Calculated properties

crystal & symmetry & system & functional & remark & computed direct band gap [eV] & experiment \\
\hline
SiO2 & I4/mmm, #139 & +1.5% biaxial strain in the (001) plane & PBE & - & 5.178 & unstrained SiO2 (P42/mnm): optical gap 8.75 eV (single crystal, 290 K, optical absorption threshold) \\
M'-YTaO4 & P2/c & started as P2/c & GW (G0W0@PBE) & - & 6.170 & YTaO4 (C2/c): band gap 5.0 eV (transmittance) \\
MgSiO3 & Imm2, #44 & - & rev-vdW-DF2+U & - & 4.782 & MgSiO3 (enstatite, Pbca): band gap 8.8 eV (300 K, normal-incidence specular reflectance) \\
α-quartz GeO2 & P3221 & - & PBEsol+D3 & - & 3.378 & band gap 6.6 eV (hexagonal, quartz type) \\
Na2GeO3 & Cmc21 & +1.5% biaxial strain in the (001) plane & WC & - & 3.363 & - \\
ordered In0.75Ga0.25P & P3m1, #156 & +2% uniaxial strain along [1-100], other dimensions held & PBEsol & - & 0.237 & In0.75Ga0.25P (P63mc): band gap 1.6 eV (nanostructure, 10 K, photoluminescence assigned to band-to-band emission) \\
ordered PbS0.5Se0.5 & - & nanosheet, +1% uniaxial strain in its plane, at right angles to a shortest lattice vector & HSE06@PBE & - & 1.907 & - \\
Bi2SrTe4 & - & nanosheet & HSE06@PBE & - & 1.999 & - \\
AgLaSeTe & R3m, #160 & at 4 GPa & r2SCAN+D3(BJ) & doubtful: the cells may differ in a second way, such as a distortion that only some of them made, so their differences needn't come from the stated change & 1.620 & - \\
Bi2As4SeTe8 & Cm, #8 & - & PBE0@PBE & - & 1.190 & - \\
Mg2ZnO3 & P-3m1 & -1.2% uniaxial strain along [0001] & GW (G0W0@PBE) & - & 4.893 & - \\
TaBiBa2O6 & Amm2, #38 & started as Amm2 & PBE & - & 0.720 & TaBiBa2O6 (R-3): band gap 3.2 eV (film, 40 nm, optical absorption) \\
AlB3N4 & Pmm2 & at 4 GPa & PBE0@PBE & - & 4.563 & - \\
pyrargyrite (Ag3SbS3) & R3c, #161 & at 2 GPa & PW91 & - & 1.233 & - \\
SnHfPb2O6 & P4/mmm, #123 & - & LDA & - & 2.446 & - \\
Ga3P2As & P3m1, #156 & - & HSE06@PBE & - & 2.252 & - \\
NaBiTi2O6 & C2/m & - & HSEsol & - & 4.129 & Na0.5Bi0.5TiO3 (alloy, R3c): optical gap 3.03 eV (ceramic, UV-visible) \\
ordered In0.5Al0.5N & R3m, #160 & at 8 GPa & PBE & - & 0.963 & In0.5Al0.5N (alloy, wurtzite, P63mc): optical gap 2.56 eV (film, sputtered on sapphire, degenerate n-type 10^20-10^21 cm-3, Burstein-Moss shifted) \\
Zn2Mg2Se3Te & P3m1, #156 & - & PBE0 & - & 2.320 & - \\
GaN & R-3m, #166 & - & GLLB-SC & - & 1.775 & GaN (P63mc): band gap 3.4 eV (bulk) \\
GeSi2O6 & C2, #5 & on the lattice of SnSi2O6 & HSE06@PBE & - & 6.372 & - \\
ordered InSe0.75S0.25 & P3m1, #156 & - & HSE06 & - & 1.226 & - \\
In4GaBN6 & Cm & - & HSE06 & - & 1.663 & - \\
hexagonal diamond (C) & - & at 2 GPa & LDA & - & 5.008 & C (diamond, Fd-3m) at ambient pressure: smallest direct gap 7.02 eV (single crystal, 295 K, type IIb, optical) \\
B2NP & P-6m2, #187 & at 2 GPa & GLLB-SC & - & 0.617 & - \\
Na3OCl & Pm-3m & - & r2SCAN & - & 2.548 & - \\
Sr2HfSnO6 & Fm-3m & at 6 GPa & PBE0@PBE & - & 6.619 & - \\
Sn2CdMgO6 & R3, #146 & - & HSE06@PBE & - & 3.196 & - \\
CaAl2ZrO6 & R32 & - & r2SCAN & - & 4.176 & - \\
Ba4KP3O & I4/mcm, #140 & - & revPBE+D3(BJ) & - & 1.423 & - \\
Ti2PbSrO6 & I-42m, #121 & at 16 GPa & PBE+U & - & 2.196 & - \\
ZrSn2Si3O12 & P1 & on the lattice of ZrTi2Si3O12 & PBEsol & - & 2.953 & - \\